DFT results

sodium telluride Na2Te (space group Fm-3m, #225) by PET-OMAD-S (machine-learned potential) → bulk modulus 19 GPa
zinc-blende AlP (space group F-43m) by r²SCAN → formation energy -0.8 eV per atom; vs measured: formation enthalpy -160 kJ/mol, or -0.85 eV/atom (298 K, thermochemical tables)
PbF2 (space group Fm-3m) by GGA-PBEsol → bulk modulus 77 GPa; vs measured: bulk modulus 60.7 GPa (β)
face-centered cubic Ti by GGA-PBEsol → density of states within about 0.2 eV of the Fermi level 1.635 states/eV per atom, mean Fermi velocity 3.605 10⁵ m/s, shear modulus (Hill average) 36.89 GPa, Young's modulus (Hill average) 100.0 GPa, elastic constant C11 138.6 GPa, elastic constant C12 103.7 GPa; vs measured: Ti (P63/mmc): Young's modulus 120 GPa (polycrystal, 99.4 wt.% purity); Ti (hexagonal, P63/mmc): shear modulus 44 GPa
zinc-blende CdS (space group F-43m) by LDA → calculated smallest direct gap 0.952 eV; vs measured: band gap 2.46 eV (zincblende, 298 K)
alpha-Sn, -2% [111] uniaxial strain by r²SCAN → volume 35 Å³ per atom; vs measured: unstrained Sn (Fd-3m): volume 34.19 Å³/atom (diffraction)
scandium aluminum nitride ScAlN2 (space group R3m, #160), +1.6% [1-100] uniaxial strain by GGA-PBEsol → Poisson's ratio (Hill average) 0.342, longitudinal speed of sound in a polycrystal 8.444 km/s, transverse speed of sound in a polycrystal 4.138 km/s, elastic Debye temperature 597.5 K
ZrW3N4 (space group Pm-3m) by GGA-PBE (remark: doubtful) → density of states within about 0.2 eV of the Fermi level 0.549 states/eV per atom
Zr2CB (space group P-3m1, #164) by r²SCAN → bulk modulus 193 GPa
rock-salt SrS, P = 4 GPa by GW (G₀W₀@LDA) → calculated smallest direct gap 4.368 eV; vs measured: SrS (NaCl type, Fm-3m) at ambient pressure: smallest direct gap 4.83 eV (single crystal, 2 K, direct gap at X point)
AlBNAs (space group R3m, #160) by GGA-PBEsol → lattice constant a 3.245 Å, lattice constant c 16.24 Å, density 4.261 g/cm³, mean distance to the nearest neighbour 1.790 Å, shortest distance from Al to its first shell of neighbours 1.951 Å, longest distance from Al to its first shell of neighbours 1.951 Å
GaBP2 (space group R3m, #160) by PET-OMAD-S (machine-learned potential) → volume 16 Å³ per atom
L1₁-ordered PtCu by r²SCAN (remark: doubtful) → density of states within about 0.2 eV of the Fermi level 0.391 states/eV per atom
B2NAs (space group P-4m2, #115) by GGA-PBE → formation energy 0.1 eV per atom
InBPSb (space group R3m, #160) by vdW-DF-C09 → lowest optical phonon at the zone centre (negative if imaginary) 59.53 cm⁻¹
AlPO4 (space group I-4, #82), P = 12 GPa by GW (G₀W₀@PBEsol) → calculated smallest direct gap 9.750 eV